DFT results

Calculations on $\mathrm{Cd_{Ge}}$ in hexagonal Y$_5$Ge$_3$ (P6$_3$/mcm) (1-in-12 replacement) with r2SCAN+D3(BJ)-ATM yield a D(E) averaged from about 0.4 eV below to about 0.4 eV above E$_F$ of 0.584 states/eV per atom.

With PET-OMAD-S (machine-learned potential), we obtain for orthorhombic GaInZn$_8$Y$_2$ (Immm) a mean atomic volume of 17 Å³ per atom.

With r2SCAN+rVV10+SOC, we obtain for the neutral S_Se defect (next to 3 Hf) in HfTaS2Se2 (P3m1) (24-atom supercell, referenced to the pure elements) (remark: doubtful: it includes the strain energy of another functional's geometry) an energy of formation of -0.6 eV.

Calculations on rhombohedral barium bismuth oxide with vdW-DF-C09 yield a D(E) averaged from about 0.4 eV below to about 0.4 eV above E$_F$ of 0.120 states/eV per atom.

As measured, undoped CuGaO2 (R-3m) has a band gap of 2.55 eV (powder, optical absorption). Calculations on $\mathrm{Nb_{Ga}}$ in delafossite copper(I) gallium oxide (with 25% niobium) with hybrid DFT (HSE06) (remark: doubtful: the cells may differ in a second way, such as a distortion that only some of them made, so their differences needn't come from the stated change) yield a computed largest spacing between adjacent energy levels near the Fermi level of 1.131 eV and a computed E$_{LUMO}$ − E$_{HOMO}$ of 0.317 eV.

With r2SCAN+SOC, we obtain for $\mathrm{Cu_{Ir}}$ in NiAs-type IrSb (1-in-24 replacement) a D(E) averaged from about 0.4 eV below to about 0.4 eV above E$_F$ of 0.469 states/eV per atom.

With DFT (r2SCAN), we obtain for the (0 0 1) face of orthorhombic AgY$_2$Se (Cmcm) (film thickness 6.2 Å) a D(E) averaged from about 0.2 eV below to about 0.2 eV above E$_F$ of 0.804 states/eV per atom.

Calculations on $\mathrm{Zn_{Be}}^{0}$ in rhombohedral Zn$_2$CdBeS$_4$ (R3m) (32-atom supercell, referenced to the pure elements) with DFT (r2SCAN) yield an energy of formation of 0.1 eV.

With DFT (r2SCAN), we obtain for the (1 0 1) face of tetragonal Ga$_2$TiZr$_2$ (P4/mbm) (film thickness 6.6 Å) (remark: doubtful) a D(E) averaged from about 0.2 eV below to about 0.2 eV above E$_F$ of 0.743 states/eV per atom, a spin polarisation in the vicinity of the Fermi level of -0.86 % and a maximum site-projected spin moment of 1.409 μB.

With DFT-PBEsol, we obtain for Ge substituting for Sb (6-fold site) in InSb-IV (Cmcm) (1 in 12) (remark: doubtful) an energy of substitution of 0.5 eV.

With PBEsol+DMFT, we obtain for Co2FeAl (Fm-3m) a max. long-lived d moment (PM state) of 2.561 μB and a largest instantaneous d-shell moment m$_{inst}$ of 2.774 μB.

Calculations on SrCa3Ir2Rh6 (R3m) with PET-OMAD-S (machine-learned potential) yield a formation enthalpy of -0.3 eV/atom.